Simulation summary

When CaCs4I6 [R-3c] is calculated with HSE, the calculated lowest direct bandgap is 4.90 eV.

We ran an optimally tuned hybrid (PBE-based, with a spin-orbit correction) on CsSbF6 [R-3] and found that its calculated energy difference ΔE_g between the smallest direct and fundamental band gaps using the optimally tuned (OT) hybrid is 0.16 eV.

We ran r²SCAN on interstitial B in La15Ni8O32 [Cm] and found that its binding energy for single-B insertion is 3.47 eV, its relaxation volume Ω_rel of an interstitial boron atom is 25.7 Å^3 and its total magnetic moment of the cell with one extra B atom relative to the pristine cell is 3 μB.

When MoScO4 [P-1] (element: O) is calculated with r²SCAN, the surface oxygen vacancy formation energy is 3.68 eV.

We ran r²SCAN on Ta40Ge24C [Imm2] (NSP calculation) and found that its formation energy per atom is -0.36 eV/atom.

When PdAs2 (palladium diarsenide) [Pa-3] is calculated with r²SCAN, the net magnetic moment μ is 0.00 μB/atom.

When a neutral N vacancy in Ba3ZnON2 [P4/mmm] is calculated with r²SCAN with the RPA's correction, the N vacancy formation energy with RPA correction is 1.17 eV.

We ran r²SCAN+U with independent particles and HSE06's gap on MnTeO3 (manganese tellurite) [Pnma] (gap: HSE06, wavelength: 589, thickness: 500) and found that its variation of the optical absorption onset with polarisation is 0.07 eV, its α(589 nm) is 0.00 per μm, its maximum theoretical power conversion efficiency (PCE) of a solar absorber layer 500 nm thick is 0.0 %, its IPA optical dielectric constant is 4.59 and its Abbe number V_d is 23.2.

We ran r²SCAN+rVV10 on Zn4B6O12Se [I-43m] and found that its compression modulus is 194 GPa.

When Pb2La5As [Pbam] is calculated with r²SCAN+rVV10, the compression modulus is 51 GPa.

We ran RPA on RPBE's orbitals, for r²SCAN's lowest face on Nb2C (niobium subcarbide) [P-3m1] and found that its E_surf (RPA) is 2.72 J m⁻².

When Mo3Mn2O8 [P6_3mc] is calculated with HSE, the calculated lowest direct bandgap is 2.68 eV and the mass per unit volume is 5.89 g cm⁻³. Experimentally, Mo3Mn2O8 (P63mc) has a density of 5.85 g/cm³ (X-ray lattice constants).

We ran HSE on bixbyite In2O3 [Ia-3] and found that its calculated lowest direct bandgap is 2.65 eV and its calculated fundamental gap including spin–orbit effects is 2.64 eV. As measured, it has a band gap of 2.9 eV (bixbyite, direct) and a band gap of 2.9 eV (cubic bixbyite).

We ran a hydrogen-like model (on r²SCAN+rVV10's band mass) on lithium at an interstitial site in BeGeSb2 [I-42d] (remark: a hydrogen-like estimate) and found that its donor level below the CBM is 0.02 eV and its ionisation energy of the defect's deepest level with respect to the closer band edge is 0.02 eV.

When Sn4Be8MoSi3As16 [I-4] is calculated with r²SCAN, the calculated bandgap energy is 0.76 eV.

When K2GeAs2 [Ibam] is calculated with r²SCAN, the cell volume per atom is 30.9 A^3/atom. Experiment gives K2GeAs2 (Ibam) a volume of 30.58 Å³/atom (diffraction).

We ran r²SCAN+rVV10 on the (0001) surface of Au3Pb2 [P-3m1] and found that its specific surface energy is 0.37 J m⁻².

We ran r²SCAN on GaIn2P3 (100) [I-4m2] and found that its specific surface energy is 0.75 J m⁻².

When copper at an interstitial site in SnHg2SiP4 [I-4] is calculated with r²SCAN, the relaxation volume Ω_rel of an interstitial copper atom is 20.4 Å^3 and the total magnetic moment of the cell with one extra Cu atom relative to the pristine cell is 0.00 μB.

When InCd3Pt4 [I4/mmm] is calculated with r²SCAN+rVV10, the modulus of rigidity is 61 GPa and the Young modulus is 163 GPa.

When the (001) surface of NbO(AsO4) [P4/n] is calculated with band alignment in G0W0 (on r²SCAN's bands), the quasiparticle ionisation energy (IE) from G_0W_0 is 10.74 eV and the one-shot GW electron affinity at the most stable facet is 5.39 eV.

When Au2Sr [Imma] is calculated with r²SCAN, the cell volume per atom is 24.7 A^3/atom. When it is measured, the volume is 24.15 Å³/atom (diffraction).

We ran HSE on ScBiTe3 [P2_1/m] and found that its calculated bandgap energy is 1.30 eV.

We ran HSE on Ga4SrO7 [C2/c] and found that its formation energy per atom is -2.19 eV/atom.

We ran r²SCAN+rVV10 on V4Nb3TaO20 [Pm] and found that its cell volume per atom is 16.4 A^3/atom.

We ran the study of adsorption in HSE06 (starting from r²SCAN's structures) on wolframite indium tantalate (010) and found that its OH adsorption energy (HSE06) is 2.21 eV.

When Fe2LaAsN [Cmcm] is calculated with r²SCAN, the mass per unit volume is 7.29 g cm⁻³, the E_compound − E_competing phases is 3 meV per atom, the cohesive energy E_c is 4.98 eV/atom and the N(E_F) is 0.31 per eV per atom.

When CaSnO3 (calcium tin oxide) [Pnma] is calculated with a fit to the RPA's screening (on r²SCAN's bands), the range-separation parameter is 1.44 Å⁻¹.

When V4Nb4CaBa7O24 [P1] is calculated with HSE, the calculated bandgap energy is 2.33 eV.

When SnAu3 [I4/mmm] is calculated with r²SCAN, the net magnetic moment μ is 0.00 μB/atom.

When a neutral sulfur vacancy in InCu2BS4 [I-4] (S-rich limit) is calculated with r²SCANh, the formation enthalpy is 2.40 eV.

When Nb5Ti5Ge6 [Amm2] is calculated with r²SCAN, the formation energy per atom is -0.61 eV/atom.